Calculated properties

1. U2O3Cl4 [C2/m]: r²SCAN+rVV10 density ρ 5.43 g/cm³, E_compound − E_competing phases -25 meV atom⁻¹, cohesive energy per atom 5.62 eV atom⁻¹
2. RuV2O6 [P2_1/c, No. 14]: r²SCAN formation energy from the elements -2.16 eV atom⁻¹
3. Ca2MnO3Br [Cmcm]: GGA-PBE formation energy from the elements -2.36 eV atom⁻¹
4. Fe3O2(SO4)2 [P-1, No. 2]: r²SCAN density ρ 3.79 g/cm³, cohesive energy per atom 4.71 eV atom⁻¹, D(E_F) 0.068 per eV per atom
5. CaPt2O4 [P42/mmc]: r²SCAN+rVV10 (remark: the magnetic order is undecided) magnetization M 0.08 μ_B/atom
6. double perovskite NaLaMgTeO6: r²SCAN density ρ 5.61 g/cm³, E_compound − E_competing phases -14 meV atom⁻¹, cohesive energy per atom 5.02 eV atom⁻¹
7. PuMo2O7 [Cmc2_1, No. 36]: r²SCAN density ρ 7.12 g/cm³, E_compound − E_competing phases 87 meV atom⁻¹, cohesive energy per atom 5.90 eV atom⁻¹, D(E_F) 0.31 per eV per atom
8. CrRuF7 [P-1, No. 2]: r²SCAN+U formation energy from the elements -2.38 eV atom⁻¹
9. MgRuIrSb [P4/nmm, No. 129]: r²SCAN bulk elastic modulus 184 GPa
10. Ni2AlSi [P6_3/mmc, No. 194], compare: mixture: GGA-PBEsol V_0 (PBEsol) 11.96 Å³ per atom, PBEsol formation enthalpy ΔH_f at 0 K -0.645 eV atom⁻¹
11. trigonal Rb2GeF6: r²SCAN+rVV10 volume 15.1 Å³ per atom [experiment: volume = 15.61 Å³/atom (diffraction)]
12. beta″-MgAl3, no spin: r²SCAN formation energy from the elements 0.01 eV atom⁻¹
13. Ti2PSe2 [R-3m, No. 166]: r²SCAN+rVV10 formation energy from the elements -1.30 eV atom⁻¹
14. Gd2Pt17 [R-3m, No. 166]: GGA-PBE density ρ 17.63 g/cm³, E_compound − E_competing phases 19 meV atom⁻¹, cohesive energy per atom 5.76 eV atom⁻¹, D(E_F) 0.78 per eV per atom
15. MnSiB [Pnma, No. 62]: r²SCAN volume 9.5 Å³ per atom
16. CaMg2Bi2 [P-3m1, No. 164]: r²SCAN calculated band gap 1.11 eV
17. NiZrF6 [Fm-3m, No. 225]: r²SCAN+U formation energy from the elements -3.38 eV atom⁻¹
18. Mn4FeB2P [I4/mcm, No. 140]: r²SCAN volume 10.0 Å³ per atom
19. Na2Mn5F12 [P1, No. 1]: r²SCAN formation energy from the elements -2.87 eV atom⁻¹
20. LuBi2O4Br [P4/mmm, No. 123]: vdW-DF-cx formation energy from the elements -2.06 eV atom⁻¹
21. filled beta-cristobalite-type CsTaN2: GGA-PBE magnetization M 0.00 μ_B/atom
22. NaNdS2 [R-3m, No. 166]: r²SCAN bulk elastic modulus 45 GPa
23. Mn2SnO6 [P42/mnm]: r²SCAN formation energy from the elements -1.91 eV atom⁻¹
24. B2 RbBr: r²SCAN electronic part of the relative permittivity at the r²SCAN level 2.79 [experiment: RbBr (rock-salt, Fm-3m): electronic permittivity = 2.33 (square of optical refractive index)]